First-principles data

Compound, Space group, System, Functional, Remark, Result, experimental value
double perovskite LiLa2MoO6, -, -, DFT-r2SCAN, -, formation energy per atom -3.01 eV/atom, -
FeAl2O4, I41/amd, -, DFT-r2SCAN, -, average volume per atom 9.6 A^3/atom, FeAl2O4 (Fd-3m): volume = 9.69 Å³/atom (diffraction)
Ti4Ta2Nb5, P-1, (011) surface, DFT-r2SCAN, -, γ_surf 2.20 J/m², -
RbInTe, P63mc, -, r²SCAN+rVV10, -, theoretical energy gap 1.24 eV, -
monoclinic Na2Zn(PO4)(OH), P21/c, -, DFT-HSE06, -, theoretical minimum vertical gap between the valence and conduction bands 5.64 eV, -
orthorhombic Hf2ZrAs(130) surface, Cmcm, -, RPBE, "on (130), next to Hf and Zr", "activation barrier Ea for CO(ads) dissociation calculated with the RPBE functional 0.21 eV; final-state energy EFS for CO dissociation (adjacent fragments, RPBE) -3.62 eV", -
cubic Hg4SeS3, P-43m, -, DFT-r2SCAN, -, bulk elastic modulus 55 GPa, -
hexagonal LaMgGa, P-62m, temperature: 300, a constant relaxation time in r²SCAN with spin-orbit coupling, -, intrinsic (undoped) thermoelectric power at room temperature -25 μV K⁻¹, -
orthorhombic K2CuSb, Cmcm, -, r²SCAN+rVV10, -, average volume per atom 31.6 A^3/atom, -
Mn2FeGe5, P-4n2, dilute P solute, DFT-r2SCAN, -, solution energy of P -0.08 eV; enthalpy of dissolution per P atom at saturation 1.26 eV; relaxation volume of the P solute 0.2 Å^3, -
rhombohedral Bi4Te3Se3, R3m, Ru atom occupying a Bi lattice site (RuBi), the study of a defect in HSE06 (in r²SCAN+rVV10's lattice), -, donor level below the CBM (HSE06) 0.65 eV; defect acceptor ionization energy EA − EV calculated with HSE06 0.39 eV; HSE06 depth of the defect's deepest level from the nearer band edge 0.26 eV, -
Ag2ZnIn2S5, Cm, -, an optimally tuned hybrid with spin-orbit coupling, -, theoretical energy gap 1.63 eV, -
tetragonal NbP (niobium phosphide), I41md, (105) slab, DFT-PBEsol, -, γ_surf 2.53 J/m², -
tetragonal Ce2ZnSb4, P-4m2, -, r²SCAN+rVV10, the magnetic order is undecided, net magnetization 0.27 μ_B/atom, -
hexagonal Zr5Sb3Se(11-22) surface, P63/mcm, -, DFT-r2SCAN, -, γ_surf 0.89 J/m², -
Te2SeO7, Pmn21, -, r²SCAN+rVV10, -, flatness of the minimum-surface-energy crystal shape 1.52; fraction of the Wulff shape covered by the predominant {hkl} family 43 %; Wulff-shape surface energy Σγ_hkl A_hkl/ΣA_hkl 0.51 J/m²; 5 nm particle formation energy -0.870 eV/atom, -
orthorhombic ErFeO3 (erbium orthoferrite), Pnma, -, DFT-HSE06, 4f levels left out, theoretical minimum vertical gap between the valence and conduction bands 3.64 eV, ErFeO3 (Pnma): band gap = 2.1 eV (nanostructure)
trigonal Cu12TaO4(PO4)3, P3m1, -, r²SCANh, -, bandgap calculated with spin–orbit coupling (SOC) 1.04 eV; D_calc 5.68 g cm⁻³; E_hull (compound itself excluded from the hull) 149 meV per atom, -
orthorhombic Sr8Cu4Al28C, Pmm2, no spin, DFT-r2SCAN, -, formation energy per atom -0.19 eV/atom, -
Y6Ga3O2, I4/mmm, -, r²SCAN+rVV10, -, average volume per atom 22.2 A^3/atom, -
Sc2WRu3, Cmmm, -, DFT-r2SCAN, -, D_calc 10.13 g cm⁻³; E_hull (compound itself excluded from the hull) 15 meV per atom; crystal binding energy relative to isolated atoms 6.29 eV/atom; DOS at EF 0.26 per eV per atom, -
triclinic LiAg7Cd4Si4S16, P1, -, r²SCANh, -, D_calc 4.32 g cm⁻³; E_hull (compound itself excluded from the hull) 0 meV per atom, -
orthorhombic BeGeN2(010) surface, Pna21, -, "HSE06, as a correction to r²SCAN+rVV10", -, ionization energy of the lowest-energy surface (HSE06) 6.88 eV; electron affinity (EA) from the HSE06 hybrid functional 1.82 eV, -
hexagonal CeRh3B2(10-12) surface, P6/mmm, -, DFT-r2SCAN, -, γ_surf 1.92 J/m², -